Simulation summary

NbW₂CN₂ (space group #6) by GGA-PBE -> ΔEf -0.40 eV per atom
rock-salt NbC (space group Fm-3m) by WC -> N(E) within ~0.2 eV of EF 0.362 states/eV per atom, average Fermi velocity 8.154 10⁵ m/s
Ta2WMoP4 (space group Pmm2), -0.5% uniaxial strain along [100] by r²SCAN -> volume 15.1 A^3/atom
ZnTe (zinc telluride) (space group #216), (001) biaxial strain, ε∥ = +1%, ε⊥ = 0 by GW (G₀W₀@PBE) -> calculated direct gap Eg,dir 1.814 eV [experiment: unstrained ZnTe (F-43m): band gap 2.3 eV (300 K)]
monoclinic GaInO₃ (space group #12), biaxially strained by +1.5% in the (010) plane by PET-OMat-S (machine-learned potential) -> volume 13.1 A^3/atom [experiment: unstrained GaInO3 (P63/mmc): volume 11.42 Å³/atom (diffraction)]
Sn₂GeSi (space group #156) by LDA -> compression modulus 61 GPa
Al2InN3 (space group Cmc21), -1.5% biaxial strain in the (001) plane by GGA-PBE -> energy relative to the unstrained structure 6.503 meV per atom, average in-plane stress (tensile positive) -5.838 GPa
B20 manganese monosilicide by LDA -> N(E) within ~0.2 eV of EF 0.685 states/eV per atom, near-EF spin polarization -39.97 %, max. atomic spin moment ms 1.101 μ_B [experiment: ordered moment 0.4 μB (B20, for Mn, approximate, helical ordered state)]
Mg₄CdS₅ (space group #160) by GGA-PBEsol -> hole conductivity effective mass (directional harmonic mean) 0.598 m0
Zn₂CdMgO₄ (space group #156), biaxially strained by -1.5% in the (0001) plane by GGA-PBE -> lattice strain Δd/d0 of the (0001) planes 1.251 %
MgZn3O4 (space group Cm), +1.8% shear strain between [010] and [100] by GGA-PBEsol -> energy relative to the unstrained structure 0.468 meV per atom, shear stress τ 0.708 GPa
PtSnHfSe₆ (space group #156), uniaxially strained by +2% along [1-100], zero transverse strain by r²SCAN (remark: doubtful: so small a gap may close between the k-points) -> calculated band gap Eg 0.06 eV
MgTe (magnesium telluride) (space group #225), biaxially strained by +1% in the (001) plane by GGA-PBE -> energy relative to the unstrained structure 1.682 meV per atom, average in-plane stress (tensile positive) 0.955 GPa
rhombohedral indium monoselenide, uniaxial strain ∥ [0001]: +1% by PBE+D3(BJ) (remark: without LO-TO splitting) -> ω_max(Γ) 222 cm^-1 [experiment: unstrained InSe (gamma (layered), R3m): highest zone-centre phonon 227 cm⁻¹ (Raman)]
VWS₂Se₂ (space group #156) by PBE+D3(BJ) -> ΔEf -0.78 eV per atom
ZrTi2Zn2Sn2 (space group Fmmm) by GGA-PBE -> ΔEf -0.30 eV per atom
Cd₃S₂Se (space group #8), biaxially strained by -0.75% in the (100) plane by Stillinger-Weber (force field) -> energy relative to the unstrained structure 1.085 meV per atom, average in-plane stress (tensile positive) -0.909 GPa
V₂CaBaO₆ (space group #63) by PBE+U -> volume 12.0 A^3/atom
TlBr (thallium bromide) (space group #216), constrained to the TlCl lattice by HSE06@PBE -> calculated band gap Eg 3.38 eV [experiment: unstrained TlBr (cubic, Pm-3m): band gap 2.68 eV (298 K)]
Bi₂LiKO₆ (space group #146) by GGA-PBEsol -> volume 13.7 A^3/atom
In₂Ag (space group #139), initialized in the I4/mmm phase by GGA-PBE -> volume 23.2 A^3/atom [experiment: In2Ag (I4/mcm): volume 22.17 Å³/atom (diffraction)]
Mo6AlSn (space group Pm-3) by SCAN (remark: doubtful: it includes the strain energy of another functional's geometry) -> ΔEf -0.10 eV per atom
NaInO₂ (sodium indate) (space group #166) by LDA+U -> volume 14.7 A^3/atom
tetragonal perovskite SRO (space group #140), biaxially strained by -1.2% in the (001) plane by GGA-PBE -> calculated band gap Eg 0.00 eV [experiment: unstrained SrRuO3 (phase not stated): band gap 0 eV (metallic, no gap)]
Mo₆WC₇ (space group #187), under an applied pressure of 6 GPa by revTPSS -> N(E) within ~0.4 eV of EF 0.206 states/eV per atom
Ga₃InSe₃S (space group #156) by r2SCAN+D3(BJ) -> calculated band gap Eg 1.23 eV
Hf₂PbSnO₆ (space group #38), biaxially strained by +1% in the (010) plane by LDA -> effective mass of electrons 0.34 m0
PdNi (space group P-3m1), -3% biaxial strain in the (0001) plane, other dimensions held by r²SCAN -> calculated band gap Eg 0.00 eV
InAg (space group #156), uniaxial strain ∥ [0001]: +1.6% by PET-OMat-S (machine-learned potential) -> volume 22.0 A^3/atom
Ag₂Sc (space group #139) by GGA-PBE -> N(E) within ~0.2 eV of EF 0.416 states/eV per atom, average Fermi velocity 5.059 10⁵ m/s, Drude ħω_p (rms average over x, y and z) 4.287 eV, bare in-plane plasma frequency ωp,ab 4.357 eV, unscreened plasma frequency along c 4.145 eV, ρ0λ averaged over transport directions 16.26 10⁻¹⁶ Ω m²
Ge (germanium), 2D form by RPBE (remark: without LO-TO splitting) -> ω_max(Γ) 293 cm^-1
Zn₃SSe₂ (space group #156) by Stillinger-Weber (force field) -> volume 21.9 A^3/atom